DFT results

According to optB86b-vdW, tetragonal SrPbNb2O6 (space group P4/mmm) ((001) in-plane biaxial strain of +3%) has a volume of 13.8 Å3/atom.
According to PBE, rhombohedral ordered ZnSe0.5Te0.5 (space group R-3m) has a volume of 21.5 Å3/atom.
At the PBE level, trigonal ScInAl2N4 (space group P3m1) shows a volume of 12.9 Å3/atom.
At the r2SCAN level, orthorhombic Nb2HfN3 (space group Immm) (under an applied pressure of 3 GPa) shows a volume of 11.0 Å3/atom.
At the GFN1-xTB (tight binding) level, SnSiGe2 (space group I-42d) shows a volume of 25.2 Å3/atom.
According to MACE-MPA-0 (machine-learned potential), Ta2RuN3 (space group P-6) has a volume of 11.0 Å3/atom.
At the PBEsol level, Er (space group P63/mmc) shows a volume of 29.8 Å3/atom. Measurements on it find a volume of 30.64 Å³/atom (diffraction).
According to PBEsol, monoclinic AuHgPbP2 (space group Cm) (-2.4% axial strain in the [001] direction) has a volume of 21.8 Å3/atom.
According to PBE, trigonal La2YLuO6 (space group P3m1) has a volume of 15.1 Å3/atom.
According to PET-OMat-S (machine-learned potential), rhombohedral Mo2CSi (space group R-3m) has a volume of 12.9 Å3/atom.
At the PET-OMat-S (machine-learned potential) level, Cs3AlO3 (space group P21/c) shows a volume of 25.3 Å3/atom.
At the r2SCAN level, Ti2CSi (space group Pmmn) (at 3 GPa) shows a volume of 13.0 Å3/atom.